compound & symmetry & method & result & observed \\
\hline
AgCd2InS4 & Pmn21 & r2SCAN+rVV10 & calculated smallest direct gap 1.22 eV & - \\
K$_{2}$NaAlAs$_{2}$ & Ibam & hybrid DFT (HSE06) & calculated smallest direct gap 2.08 eV & - \\
cubic barium fluoride & - & hybrid DFT (HSE06) & calculated smallest direct gap 8.95 eV; calculated fundamental gap including spin–orbit effects 8.81 eV & smallest direct gap = 11.0 eV (fluorite, single crystal, Γ15-Γ1 interband transition, above exciton peak, reflection spectra), band gap = 10.6 eV (probably a direct gap, at 298 K, by two-photon absorption) \\
Ba$_{2}$Bi$_{2}$O$_{5}$ & P2$_{1}$/c & hybrid DFT (HSE06) & calculated smallest direct gap 2.95 eV & - \\
KNa$_{2}$GdI$_{6}$ & C2 & hybrid DFT (HSE06) & calculated smallest direct gap 4.28 eV; calculated fundamental gap including spin–orbit effects 3.64 eV & - \\
Zn$_{2}$Ta$_{2}$O$_{7}$ & C2/m & hybrid DFT (HSE06) & calculated smallest direct gap 5.28 eV; calculated fundamental gap including spin–orbit effects 5.13 eV & - \\
mercury tungstate & C2/c & hybrid DFT (HSE06) & calculated smallest direct gap 4.22 eV; calculated fundamental gap including spin–orbit effects 3.86 eV; mass density 8.86 g cm⁻³; decomposition energy (negative if stable) 9 meV/atom & density = 9.212 g/cm³ (monoclinic) \\
Bi$_{2}$Mg$_{4}$O$_{9}$ & P$\bar{3}$c1 & hybrid DFT (HSE06) & calculated smallest direct gap 2.89 eV & - \\
Bi$_{3}$SbTe$_{6}$ & P2$_{1}$/m & HSE06+D3 & calculated smallest direct gap 1.02 eV; calculated fundamental gap including spin–orbit effects 0.42 eV; mass density 7.69 g cm⁻³; decomposition energy (negative if stable) 56 meV/atom & - \\
YNiSb & F-43m & hybrid DFT (HSE06) & calculated smallest direct gap 1.50 eV; calculated fundamental gap including spin–orbit effects 0.38 eV & - \\
double perovskite Sr$_{2}$GdRuO$_{6}$ & - & DFT (r2SCAN) & calculated smallest direct gap 1.09 eV & - \\
Bi6WO12 & R-3 & hybrid DFT (HSE06) & calculated smallest direct gap 3.61 eV & - \\
Bi$_{3}$SbSe$_{3}$ & P2$_{1}$/m & hybrid DFT (HSE06) & calculated smallest direct gap 0.76 eV & - \\
cubic perovskite lanthanum aluminate & - & hybrid DFT (HSE06) & calculated smallest direct gap 5.03 eV; calculated fundamental gap including spin–orbit effects 4.87 eV; mass density 6.59 g cm⁻³; decomposition energy (negative if stable) -40 meV/atom & LaAlO3 (perovskite, R-3c): band gap = 5.6 eV; LaAlO3 (pseudocubic perovskite, R-3c): density = 6.51 g/cm³ (single crystal, 298 K); LaAlO3 (rhombohedral perovskite, R-3c): band gap = 5.5 eV (single crystal, 300 K, VUV optical absorption) \\
BaMgBiF & P4/nmm & hybrid DFT (HSE06) & calculated smallest direct gap 1.50 eV; calculated fundamental gap including spin–orbit effects 0.89 eV & band gap = 0.9 eV (LaOAgS-type (1111) tetragonal, powder, diffuse reflectance) \\
orthorhombic zinc germanium nitride & - & hybrid DFT (HSE06) & calculated smallest direct gap 3.28 eV; mass density 6.06 g cm⁻³; decomposition energy (negative if stable) -201 meV/atom & band gap = 3.2 eV (powder, diffuse reflectance at room temperature) \\